Calculated properties

Formula & Symmetry & System & observed & Theory & Remark & Result \\
\hline
CaIrMnSi$_2$ & I-4m2, #119 & - & - & HSE03 & - & lowest optical phonon at the zone centre (negative if imaginary) 152.2 cm⁻¹ \\
Rb$_2$SO$_2$F$_4$ & I4/mmm, #139 & - & - & HSE06 & - & elastic Debye temperature 205.2 K \\
Te & P3121 & at 2 GPa & Te (P3221) at ambient pressure: volume 33.77 Å³/atom (diffraction) & HSE06 & - & volume 32.4 Å³ per atom \\
In$_4$Al$_2$AsPSb$_4$ & C2, #5 & - & - & HSE06 & - & lowest optical phonon at the zone centre (negative if imaginary) 43.55 cm⁻¹ \\
MgB$_2$SiO$_6$ & R-3, #148 & - & - & PBEsol & - & shear modulus (Hill average) 111.8 GPa; Young's modulus (Hill average) 275.6 GPa; elastic constant C11 450.3 GPa; elastic constant C12 111.3 GPa; elastic constant C13 65.60 GPa \\
HfTiN$_2$O & I4mm, #107 & -1.6% isotropic strain within the (110) plane & - & r2SCAN & - & lattice constant a 3.869 Å; lattice constant c 10.23 Å; density 5.863 g/cm³; mean distance to the nearest neighbour 1.909 Å; shortest distance from O to its first shell of neighbours 1.768 Å; longest distance from O to its first shell of neighbours 1.945 Å \\
hexagonal CdS & - & - & band gap 2.42 eV (wurtzite, at Γ) & HSE06 & - & calculated band gap 2.28 eV \\
ScInW$_2$N$_6$ & Pm, #6 & (100)-plane biaxial strain: -3%, cell clamped out of plane & - & HSEsol & without LO-TO splitting & highest zone-center phonon frequency 1052 cm⁻¹ \\
InPS$_2$Se$_2$ & P1, #1 & - & - & r2SCAN & doubtful: two programs disagree under PBEsol & mean electron effective mass 1.05 electron masses \\
MgAg$_2$SnS$_4$ & P-42m, #111 & -2% isotropic strain within the (001) plane & - & PET-OMat-S (machine-learned potential) & - & lowest optical phonon at the zone centre (negative if imaginary) 28.29 cm⁻¹ \\
Ta$_2$RuNi & P4/mmm, #123 & - & - & HSE06 & - & bulk modulus 247 GPa \\
ScPdAg & I4mm, #107 & cell parameters taken from ScAuAg & - & PBEsol & - & resistivity times mean free path, ρλ (in the basal plane) 13.20 10⁻¹⁶ Ω m²; resistivity times mean free path, ρλ (along c) 11.17 10⁻¹⁶ Ω m² \\
hexagonal Ni$_3$In & - & (11-20)-plane biaxial strain: +4.5%, cell clamped out of plane & - & WC & - & density of states within about 0.2 eV of the Fermi level 1.184 states/eV per atom; spin polarisation near the Fermi level -45.44 %; largest spin moment on one atom 0.219 μB \\
Hf6Nb2CrIn3 & Cmmm & - & - & PET-OMat-S (machine-learned potential) & - & formation energy -0.10 eV per atom \\
WZ InAs & - & -1.6% [0001] uniaxial strain & unstrained InAs (F-43m): volume 27.79 Å³/atom (diffraction) & SCAN0 & - & volume 27.4 Å³ per atom \\
Ca$_3$AlO & Pm-3m, #221 & - & - & SOGGA & - & volume 21.9 Å³ per atom \\
LaCoZnGa2 & I-4m2 & - & - & PBEsol+SOC & - & calculated band gap 0.00 eV \\
KTaAs$_2$ & I-42d, #122 & -0.8% isotropic strain within the (001) plane & - & r2SCAN & - & volume 33.6 Å³ per atom \\
AgCuGa2S2Te2 & C2 & - & - & HISS & - & calculated smallest direct gap 1.878 eV; hole mass (harmonic mean over directions) 0.311 m_e \\
LaMn$_2$Sb$_2$ & P-3m1, #164 & - & - & r2SCAN+SOC & - & density of states within about 0.2 eV of the Fermi level 0.493 states/eV per atom; largest spin moment on one atom 3.963 μB; largest orbital moment on one atom, in size 0.014 μB \\
CdHgZn$_2$Se$_4$ & P-42m, #111 & - & - & PBE0 & - & volume 26.0 Å³ per atom \\
YMnF$_6$ & Fm-3m, #225 & - & - & PBEsol & - & lowest optical phonon at the zone centre (negative if imaginary) 12.68 cm⁻¹ \\
Ba$_2$FeCd & R3m, #160 & - & - & HSE06 & - & largest spin moment on one atom 3.429 μB \\
CoPt8 & I4/mmm & - & - & MEAM (force field) & - & lowest optical phonon at the zone centre (negative if imaginary) 101.2 cm⁻¹ \\